First-principles data

Formula	Symmetry	Case	Theory	Remark	Calculated min. direct gap [eV]	measured
hexagonal InNbC2	#186	-	DFT-PBEsol	-	0.927	-
monoclinic ordered Mg0.375Zn0.625Te	#6	-	DFT-r2SCAN	-	2.058	-
rhombohedral Ga6AlP7	#160	-	revPBE+D3(BJ)	-	1.852	-
wurtzite gallium(III) nitride	-	biaxially strained by +2.4% in the (11-20) plane	PBE0@PBE	-	3.101	unstrained GaN (hexagonal, P63mc): band gap 3.4 eV
trigonal LaYLu2O6	#164	-	HSE06@PBE	-	4.926	-
cubic cesium lead trichloride	-	at a pressure of 2 GPa	DFT-PBE	-	1.891	-
trigonal CdZn3SeTe3	#156	at a pressure of 1.5 GPa	HSE06@PBE	-	1.037	-
Sr2TiSnO6	Pmm2	on the lattice of Ba2TiSnO6	DFT-PBEsol	-	2.377	-
MgZnO2	P3m1	-0.75% biaxial strain in the (0001) plane	PBEsol+D3(BJ)	-	1.856	MgZnO2 (alloy, P63mc): band gap 4.5 eV (film)
monoclinic InGaAl4N6	#8	-	HSE06@PBE	-	3.558	-
trigonal Zn3S2Se	#156	biaxially strained by -2.4% in the (11-20) plane	GW (G₀W₀@PBEsol)	-	2.350	-
Na2SiO3	Cmc21	+1.2% biaxial strain in the (010) plane	GLLB-SC	-	8.161	-
Cu2ZnSnS4	I-4	+1.6% biaxial strain in the (001) plane	DFT-PBE	doubtful: the gap is so narrow that the bands may be crossed or inverted	0.132	-
ordered ZrSe1.5S0.5	-	two-dimensional (2D) nanosheet, +1.5% in-plane biaxial strain	DFT-PBE	-	0.693	-
GaAl5P2Sb4	Cm	-	HSE06@PBE	-	1.063	-
rhombohedral ordered Ge0.1Si0.9	#160	biaxially strained by -1.5% in the (0001) plane	GFN1-xTB (tight binding)	-	1.012	-
monoclinic Y3Sc4InN8	#6	at a pressure of 1.5 GPa	DFT-PBE	-	0.489	-
orthorhombic AlBN2	#25	-	GLLB-SC	-	4.590	-
rhombohedral InAlO3	#155	keeping the InGaO3 lattice	DFT-HSE06	-	4.012	-
trigonal CdZn2S2Se	#156	biaxially strained by -2.4% in the (0001) plane	PBE+D3(BJ)	-	0.801	-
trigonal In3BN4	#156	-	GW (G₀W₀@PBE)	-	0.503	-
Ba2HfZrO6	Fm-3m	on the lattice of Ba2ZrTiO6	DFT (LDA)	-	3.392	-
zinc-blende indium(III) phosphide	#216	-	DFT-PBEsol	-	0.569	band gap 1.41 eV (direct)
matlockite-type PbFBr	-	-	PBE0	-	4.357	-
BrF3	Cmc21	-	HSE06@PBE	-	4.260	-
CuAu-ordered In0.5Ga0.5Sb	#115	-	PBE0	-	1.263	In0.5Ga0.5Sb (alloy, F-43m): band gap 0.34 eV
rhombohedral Ga4AlP2As3	#160	biaxially strained by +1% in the (0001) plane	DFT (LDA)	-	0.802	-
β-sodium disulfide	-	-	GW (G₀W₀@PBEsol)	-	2.811	-
rhombohedral ScInY2O6	#146	-	HSEsol	-	5.532	-
orthorhombic ordered CdSe0.5Te0.5	#31	-	DFT-PBEsol	-	0.317	-
monoclinic Hf3ZrS5Se3	#6	[100] axis strained by +4.5%, remaining dimensions unchanged	DFT-HSE06	-	1.308	-
monoclinic Al3BAs4	#8	-	DFT-PBE	-	0.306	-